According to r2SCAN+rVV10, the niobium molybdenum selenide Nb3MoSe8 (Pm, #6) has a max. atomic-sphere spin moment m_s of 0.50 Bohr magnetons.

According to DFT (r2SCAN), the molybdenum iridium silicide MoIrSi (Pnma, #62) has a max. atomic-sphere spin moment m_s of 0.61 Bohr magnetons, an average spin splitting within 1 eV below the valence band maximum of 0.060 eV, a mean spin splitting ⟨ΔE_s⟩ of the empty bands (lowest 1 eV) of 0.044 eV, a maximum current spin polarization of 13 % and a total energy of the lowest non-AM ordering minus that of the lowest AM ordering of 2.6 meV per magnetic atom.

At the DFT (r2SCAN) level, Zr2Mn3Fe intermetallic (Ama2, #40) shows a max. atomic-sphere spin moment m_s of 3.16 Bohr magnetons and a total energy of the lowest non-AM ordering minus that of the lowest AM ordering of -32 meV per magnetic atom.

At the DFT (r2SCAN) level, the cobalt platinum phosphide CoPt5P (P4/mmm, #123) shows a max. atomic-sphere spin moment m_s of 2.43 Bohr magnetons.

According to r2SCAN+rVV10, VTeSe4 (P-1) has a max. atomic-sphere spin moment m_s of 0.91 Bohr magnetons.

According to r2SCAN+U, the sodium neptunium bromide NaNpBr4 (Imma, #74) has a max. atomic-sphere spin moment m_s of 3.76 Bohr magnetons, an average spin splitting within 1 eV below the valence band maximum of 0.011 eV, a mean spin splitting ⟨ΔE_s⟩ of the empty bands (lowest 1 eV) of 0.008 eV and a total energy of the lowest non-AM ordering minus that of the lowest AM ordering of 0.0 meV per magnetic atom.

At the DFT (r2SCAN) level, MgCo5Ga4 (P4/mmm) shows a max. atomic-sphere spin moment m_s of 1.05 Bohr magnetons.

According to r2SCAN+U, the barium tantalum tungsten oxide Ba2TaWO6 (Fm-3m, #225) has a max. atomic-sphere spin moment m_s of 1.40 Bohr magnetons.

At the DFT (r2SCAN) level, CaTcO3 (Pnma) shows a max. atomic-sphere spin moment m_s of 1.53 Bohr magnetons, an average spin splitting within 1 eV below the valence band maximum of 0.023 eV, a mean spin splitting ⟨ΔE_s⟩ of the empty bands (lowest 1 eV) of 0.009 eV and a total energy of the lowest non-AM ordering minus that of the lowest AM ordering of 26 meV per magnetic atom.

According to DFT (r2SCAN), YCoIn4 intermetallic (Cmcm, #63) has a max. atomic-sphere spin moment m_s of 0.99 Bohr magnetons.

At the DFT (r2SCAN) level, PdCm2O4 (Cmce, #64) shows a max. atomic-sphere spin moment m_s of 6.30 Bohr magnetons and a total energy of the lowest non-AM ordering minus that of the lowest AM ordering of -9.2 meV per magnetic atom.

At the r2SCAN+U+rVV10 level, the manganese thorium iodide MnThI6 (P-31m, #162) shows a max. atomic-sphere spin moment m_s of 4.62 Bohr magnetons.

At the DFT (r2SCAN) level, Ti5IrPt4 intermetallic (P4/mmm, #123) shows a max. atomic-sphere spin moment m_s of 0.62 Bohr magnetons.

At the r2SCAN+U level, Ba2CaYCo8O14 (P1) shows a max. atomic-sphere spin moment m_s of 2.77 Bohr magnetons.

According to r2SCAN+U, the cobalt indium oxide Co4InO8 (C2/m, #12) has a max. atomic-sphere spin moment m_s of 0.88 Bohr magnetons.

At the r2SCAN+U level, Sr7Mn4O15 (P21/c) shows a max. atomic-sphere spin moment m_s of 2.49 Bohr magnetons and a total energy of the lowest non-AM ordering minus that of the lowest AM ordering of -6.0 meV per magnetic atom.

According to DFT (r2SCAN), Hf2TaMn3 intermetallic (P6_3/mmc, #194) has a max. atomic-sphere spin moment m_s of 2.87 Bohr magnetons.

At the r2SCAN+U level, KV(SO4)2 (C2/m, #12) shows a max. atomic-sphere spin moment m_s of 1.57 Bohr magnetons.

According to DFT (r2SCAN), Hf2CoRh intermetallic (P4/mmm, #123) has a max. atomic-sphere spin moment m_s of 1.56 Bohr magnetons.

At the r2SCAN+rVV10 level, Rb2MnSeS2 (C2/m) shows a max. atomic-sphere spin moment m_s of 2.59 Bohr magnetons.

According to r2SCAN+rVV10, C5H9Br4FeN2 (P2_1, #4) has a max. atomic-sphere spin moment m_s of 3.77 Bohr magnetons, an average spin splitting within 1 eV below the valence band maximum of 0.008 eV, a mean spin splitting ⟨ΔE_s⟩ of the empty bands (lowest 1 eV) of 0.00 eV and a total energy of the lowest non-AM ordering minus that of the lowest AM ordering of -0.6 meV per magnetic atom.

According to r2SCAN+U, iron vanadate (Pnc2, #30) has a max. atomic-sphere spin moment m_s of 3.96 Bohr magnetons, an average spin splitting within 1 eV below the valence band maximum of 0.055 eV, a mean spin splitting ⟨ΔE_s⟩ of the empty bands (lowest 1 eV) of 0.042 eV and a total energy of the lowest non-AM ordering minus that of the lowest AM ordering of -0.2 meV per magnetic atom. As measured, FeVO4 (P-1) has an ordered moment of 4.51 μB (for Fe, the largest of three sites, along the ellipse's major axis, at 2 K, by neutron diffraction).

At the DFT (r2SCAN) level, MnRh2Pt8 intermetallic (C2/m, #12) shows a max. atomic-sphere spin moment m_s of 4.04 Bohr magnetons.

At the r2SCAN+U+rVV10 level, V(C4O4)F·2H2O (P2_1/c, #14) shows a max. atomic-sphere spin moment m_s of 1.50 Bohr magnetons and a total energy of the lowest non-AM ordering minus that of the lowest AM ordering of -19 meV per magnetic atom.